{"formula": "MgMnF6", "sg": "R-3", "xc": "r2SCAN", "atomic volume [Å³/atom]": 11.7}
{"formula": "silver lead telluride (AgPbTe2)", "sg": "R-3m, rhombohedral", "xc": "PBE", "atomic volume [Å³/atom]": 29.6}
{"formula": "chromium vanadium oxide (CrV2O4)", "sg": "I41md, tetragonal", "xc": "r2SCAN", "atomic volume [Å³/atom]": 9.6}
{"formula": "hafnium lead carbide (Hf3Pb2C2)", "sg": "P-3m1, trigonal", "case": "spin-restricted", "xc": "r2SCAN", "atomic volume [Å³/atom]": 18.9}
{"formula": "lithium strontium nickel nitride (Li5Sr2Ni2N4)", "sg": "I4/mmm, tetragonal", "xc": "PBE", "atomic volume [Å³/atom]": 15.9}
{"formula": "Sc2Cu2Be15 intermetallic", "sg": "R-3m, rhombohedral", "xc": "PBE", "atomic volume [Å³/atom]": 9.9}
{"formula": "BaSrMo2O6", "sg": "P4/mmm", "xc": "r2SCAN", "atomic volume [Å³/atom]": 13.0}
{"formula": "BaMgC2O6", "sg": "R3m, rhombohedral", "observed": "BaMgC2O6 (R32): volume = 12.21 Å³/atom (diffraction)", "xc": "r2SCAN", "atomic volume [Å³/atom]": 13.2}
{"formula": "Bi2Br3F3", "sg": "P21, monoclinic", "case": "spin-restricted", "xc": "PBE", "atomic volume [Å³/atom]": 27.7}
{"formula": "chromium rhodium telluride (CrRh2Te4)", "sg": "C2/m, monoclinic", "xc": "r2SCAN", "atomic volume [Å³/atom]": 23.4}
{"formula": "FePt2Zn intermetallic", "sg": "P4/mmm, tetragonal", "xc": "r2SCAN", "atomic volume [Å³/atom]": 14.1}
{"formula": "strontium iron aluminum oxide (Sr4Fe2Al2O11)", "sg": "Cmmm, orthorhombic", "xc": "r2SCAN+U", "atomic volume [Å³/atom]": 11.5}
{"formula": "TiCl3", "sg": "R-3c", "observed": "TiCl3 (R-3): volume = 24.04 Å³/atom (diffraction)", "xc": "r2SCAN+rVV10", "atomic volume [Å³/atom]": 21.9}
{"formula": "BaTlO2Br", "sg": "C2/m, monoclinic", "xc": "HSE06", "atomic volume [Å³/atom]": 25.5}
{"formula": "niobium manganese arsenide (NbMnAs)", "sg": "Pnma, orthorhombic", "xc": "r2SCAN", "atomic volume [Å³/atom]": 15.0}
{"formula": "Rb3PbCr2O4", "sg": "P1", "xc": "r2SCAN+rVV10", "atomic volume [Å³/atom]": 22.8}
{"formula": "Cs2MgSn", "sg": "Cmcm", "xc": "r2SCAN", "atomic volume [Å³/atom]": 48.1}
{"formula": "S18Cl2", "sg": "C2, monoclinic", "xc": "r2SCAN+D4", "atomic volume [Å³/atom]": 26.7}
{"formula": "thallium bismuth sulfide (TlBiS2)", "sg": "R-3m, rhombohedral", "observed": "volume = 26.59 Å³/atom (295 K, diffraction)", "xc": "HSE06+D3", "atomic volume [Å³/atom]": 25.8}
{"formula": "LaNi3RuB4", "sg": "P-1", "xc": "PBE", "atomic volume [Å³/atom]": 11.6}
{"formula": "Cu2NiC3N3", "sg": "Cmc21, orthorhombic", "xc": "r2SCAN", "atomic volume [Å³/atom]": 11.6}
{"formula": "Eu2PO3N", "sg": "C2/m, monoclinic", "xc": "r2SCAN+rVV10", "atomic volume [Å³/atom]": 13.2}
{"formula": "tantalum beryllium boride (TaBe2B5)", "sg": "P-4m2, tetragonal", "xc": "r2SCAN", "atomic volume [Å³/atom]": 7.6}
{"formula": "lanthanum titanium oxide (LaTiO3)", "sg": "R-3c, rhombohedral", "observed": "LaTiO3 (Pm-3m): volume = 12.05 Å³/atom (diffraction)", "xc": "r2SCAN", "atomic volume [Å³/atom]": 12.4}
{"formula": "K3Sb3O8", "sg": "P-3m1, trigonal", "xc": "r2SCAN", "atomic volume [Å³/atom]": 17.2}
{"formula": "CaSrNCl", "sg": "Imma, orthorhombic", "xc": "r2SCAN+rVV10", "atomic volume [Å³/atom]": 20.6}
{"formula": "yttrium scandium silicide (YSc4Si3)", "sg": "Cmcm, orthorhombic", "xc": "PBE", "atomic volume [Å³/atom]": 20.6}
{"formula": "copper iodide (CuI2)", "sg": "P-3m1, trigonal", "xc": "r2SCAN+rVV10", "atomic volume [Å³/atom]": 29.1}
{"formula": "Be5CP2", "sg": "I-4m2, tetragonal", "xc": "r2SCAN+rVV10", "atomic volume [Å³/atom]": 10.5}
{"formula": "scandium nickel tin telluride (Sc6NiSnTe)", "sg": "P-6, hexagonal", "xc": "PBE", "atomic volume [Å³/atom]": 22.0}
{"formula": "Na2Ta4W5H11", "sg": "I4mm", "xc": "r2SCAN", "atomic volume [Å³/atom]": 10.5}
{"formula": "ZrTiPb intermetallic", "sg": "I4/mmm, tetragonal", "xc": "r2SCAN", "atomic volume [Å³/atom]": 21.9}